alpha-CdSO4
functional: PET-MAD (a learned potential that was trained on r2SCAN), at its own relaxed structure and not DFT's
heat of formation: -1.5 eV atom⁻¹
observed: formation enthalpy = -222.22 kcal/mol (291 K)

tetragonal Ru2Ge3 in P-4c2
functional: LAK
heat of formation: -0.3 eV atom⁻¹

cubic Fe2MnGa in Fm-3m
functional: PET-OMat (a learned potential that was trained on PBE), at its own relaxed structure and not DFT's
remark: in space group I4/mmm
heat of formation: 0.0 eV atom⁻¹

antifluorite Rb2S
functional: rev-vdW-DF2
heat of formation: -1.1 eV atom⁻¹
observed: formation enthalpy = -354 kJ/mol, or -1.22 eV/atom (cubic, 298 K)

orthorhombic TiPd martensite
functional: BEEF-vdW, with its ensemble's spread
heat of formation: -0.5 eV atom⁻¹

rhombohedral SbI3 in R-3
functional: PBEsol
heat of formation: -0.3 eV atom⁻¹
observed: formation enthalpy = -100 kJ/mol (at 298 K)

layered LiVO2
functional: revPBE+D3
heat of formation: -2.3 eV atom⁻¹

chalcopyrite AgAlS2
functional: PBE
heat of formation: -0.8 eV atom⁻¹

orthorhombic Ta2NiS5 in Cmcm
functional: optB88-vdW
heat of formation: -1.0 eV atom⁻¹

orthorhombic YbCl2 in Pbca
functional: PBE
heat of formation: -2.3 eV atom⁻¹
observed: formation enthalpy = -800 kJ/mol, or -2.76 eV/atom (298 K)

cubic FeCr2O4 in Fd-3m
functional: r2SCAN+rVV10
heat of formation: -2.2 eV atom⁻¹
observed: formation enthalpy = -1444.7 kJ/mol (chromite, 298 K)

BaSm2CuO5 in Pnma
functional: revPBE
heat of formation: -2.5 eV atom⁻¹

hexagonal In2BP3O12 in P6_3/m
functional: HSEsol
heat of formation: -2.3 eV atom⁻¹

monoclinic Ca2Ta2O7 in C2
functional: LDA
heat of formation: -3.4 eV atom⁻¹

perite PbBiO2Cl
functional: SCAN
heat of formation: -1.3 eV atom⁻¹

rhombohedral Sc3CrO6 in R-3
functional: r2SCAN+U
heat of formation: -3.6 eV atom⁻¹

c-Zr3N4 in I-43d
functional: PBE+D3
heat of formation: -1.6 eV atom⁻¹

monoclinic Tl2Hg3Se4 in C2/c
functional: r2SCAN, corrected for spin-orbit coupling
heat of formation: -0.3 eV atom⁻¹

PbCrO4 in P21/c
functional: r2SCAN0
heat of formation: -1.4 eV atom⁻¹
observed: formation enthalpy = -217.7 kcal/mol (298 K)

trigonal Cs3Bi2I6Cl3 in P-3m1
functional: r2SCAN+D3
heat of formation: -1.3 eV atom⁻¹

B2 TiOs in Pm-3m
functional: revTPSS
heat of formation: -0.7 eV atom⁻¹

orthorhombic ZrI3 in Pmmn
functional: SCAN
heat of formation: -1.1 eV atom⁻¹
observed: ZrI3 (phase not stated): formation enthalpy = -397.48 kJ/mol (298 K)

monoclinic CuNb3O8 in P2_1/c
functional: BEEF-vdW
heat of formation: -2.3 eV atom⁻¹

β-GeS2
functional: rVV10
heat of formation: -0.3 eV atom⁻¹
observed: formation enthalpy = -125 kJ/mol (at 298 K, by fluorine bomb calorimetry)

CsCl-type TmAu in Pm-3m, at the r2SCAN geometry
functional: RPA
heat of formation: -0.9 eV atom⁻¹

hexagonal Ba4Ge3S9Cl2 in P6_3
functional: B3LYP
heat of formation: -1.6 eV atom⁻¹

orthorhombic CeRhAs in Pnma
functional: LDA
heat of formation: -1.1 eV atom⁻¹

CoP2 in P21/c
functional: PBEsol
heat of formation: -0.7 eV atom⁻¹

orthorhombic Ag2GeS3 in Cmc2_1
functional: MS2
heat of formation: -0.2 eV atom⁻¹
observed: formation enthalpy = -198 kJ/mol (298 K, EMF)

yellow-phase CsSnI3 in Pnma
functional: PBE0
heat of formation: -1.0 eV atom⁻¹

mixed-valence perovskite CsAuI3
functional: revPBE+D3
heat of formation: -0.7 eV atom⁻¹

LaOBr in P4/nmm
functional: PBE+D3
heat of formation: -3.1 eV atom⁻¹